DFT results

1. TaCrCo2B2 (space group P-62m): DFT-PBE E_form -0.46 eV/atom
2. rhombohedral BFO, -0.5% uniaxial deformation along [11-20]: DFT-PBE (remark: not the ground state) electronic DOS in a window of about ±0.2 eV centered on the Fermi energy 0.603 states/eV per atom, spin polarisation of the electronic states near the Fermi level -56.55 %, maximum site-projected spin moment 3.351 μB, strain energy 0.147 meV atom⁻¹, uniaxial tensile stress (negative in compression) -0.600 GPa [lab value: unstrained BiFeO3 (rhombohedrally distorted perovskite, R3c): ordered moment = 4.11 μB (single crystal, for Fe)]
3. ordered Hf0.25Ti0.75O2 (space group P-4m2): PET-OMAD-S (machine-learned potential) atomic volume 11.9 A^3/atom
4. cubic perovskite SrFeO3 (space group Pm-3m), spins alternating (110) planes: PW91 electronic DOS in a window of about ±0.4 eV centered on the Fermi energy 0.289 states/eV per atom, maximum site-projected spin moment 2.937 μB [lab value: SrFeO3 (cubic perovskite, Pm-3m): ordered moment = 2.7 μB (for Fe, spiral order, near-stoichiometric oxygen)]
5. ordered Zn0.75Hg0.25Te (space group P-43m), ordered P-42m structure: DFT-PBEsol ΔE vs. P-43m order 0.000 meV atom⁻¹
6. In2Al2P3As (space group R3m): RPBE computed Eg (direct) 1.493 eV
7. NaLiP2F12 (space group R-3m): DFT-PBE electron band mass 0.73 m_e
8. PbAl2SnO6 (space group P4/mmm): PET-OMat-S (machine-learned potential) (remark: without LO-TO splitting) maximum zone-center phonon frequency (no LO-TO splitting) 809 1/cm
9. ordered Ga0.5Al1.5O3 (space group R3): DFT-PBE cell parameter a 4.872 Å, lattice parameter c 13.24 Å, theoretical density 4.513 g/cc, nearest-neighbor distance averaged over all atoms 1.887 Å, smallest first-neighbour distance of gallium 1.929 Å, maximum distance from Ga to its first-shell neighbors 2.120 Å
10. Sc6In2CN (space group Fm-3m): DFT-PBE E_form -0.92 eV/atom
11. InAlO3 (space group Pm-3m): DFT-PBEsol electronic DOS in a window of about ±0.2 eV centered on the Fermi energy 0.231 states/eV per atom
12. ellisite (Tl3AsS3) (space group R3m): DFT-r2SCAN cell parameter a 9.701 Å, lattice parameter c 7.109 Å, theoretical density 6.743 g/cc, nearest-neighbor distance averaged over all atoms 2.596 Å [lab value: a = 9.57, c = 6.99 Å (ellisite, synthetic), density = 7.04 g/cm³ (ellisite, X-ray density, X-ray diffraction)]